Computed values

DFT-PBEsol gives Ta2Ti2VN5 in P-6m2 a room-temperature resistivity of 49.0 micro-ohm cm. rMS-RPBEl gives Au2Al2Se3S in P1 a formation energy per atom of -0.50 eV per atom. DFT (LDA) gives barium cadmium sulfide (BaCd2S3) in Immm a volume per atom of 22.8 Å³ per atom. DFT-PBEsol gives Sc2YN3 in Cmcm a Hill-averaged shear modulus G_H of 144.8 GPa, a polycrystalline Young's modulus (Hill) of 347.4 GPa, a Poisson's ratio from the Hill-averaged bulk and shear moduli of 0.200, a polycrystalline P-wave velocity of 8.799 km/s, a shear sound speed (polycrystalline) of 5.391 km/s and a θ_D from elastic constants of 768.3 K. DFT-r2SCAN predicts that sodium lithium zinc iodide (NaLiZn2I6) in Cm (remark: without LO-TO splitting) has a highest Γ-point phonon frequency of 214 cm-1. DFT-HSE06 predicts that cesium calcium chloride (Cs2CaCl4) in I4/mmm has a volume per atom of 36.4 Å³ per atom. DFT-PBEsol predicts that Zr2TiSiO8 in Imm2 has a formation energy per atom of -3.15 eV per atom. LAK gives Ti2Nb in I4/mmm an electronic DOS in a window of about ±0.2 eV centered on the Fermi energy of 1.867 states/eV per atom and a mean Fermi velocity ⟨v_F⟩ of 2.649 10⁵ m/s. DFT-r2SCAN gives SnGe2Si2 in Imm2 (remark: without LO-TO splitting) a highest Γ-point phonon frequency of 452 cm-1. HISS gives zinc aluminum selenide (ZnAl2Se4) in P-42m (-0.75% uniaxial deformation along [110]) a calculated minimum direct energy gap of 3.594 eV, a strain energy per atom of 0.408 meV per atom and a uniaxial stress σ (positive in tension) of -0.738 GPa. Experimentally, unstrained ZnAl2Se4 (I-4) has a band gap of 3.52 eV (13 K, optical energy gap). DFT-HSE06 gives intermetallic RhCu2 in C2/m an electronic DOS in a window of about ±0.2 eV centered on the Fermi energy of 0.608 states/eV per atom. DFT-r2SCAN predicts that aluminum tungsten oxide (Al2WO6) in P-31m (at 7.5 GPa) has a ΔV/V_0 of -2.599 %. DFT (LDA) gives K4SeSO6 in P3m1 (-2% biaxial strain in the (0001) plane) a volume per atom of 16.6 Å³ per atom. PET-MAD-S 1.6 (machine-learned potential) gives intermetallic TiPdZn2 in F-43m a formation energy per atom of -0.43 eV per atom. DFT-PBEsol predicts that Ta4Au in I4/m has an electronic DOS in a window of about ±0.2 eV centered on the Fermi energy of 0.854 states/eV per atom, a Hill-averaged shear modulus G_H of 66.10 GPa, a polycrystalline Young's modulus (Hill) of 179.4 GPa, a second-order elastic constant C11 of 295.0 GPa, a second-order elastic constant C12 of 140.8 GPa and a second-order elastic constant C13 of 187.7 GPa. DFT-PBEsol predicts that CsTlTeSe4 in Cm has a formation energy per atom of -0.39 eV per atom.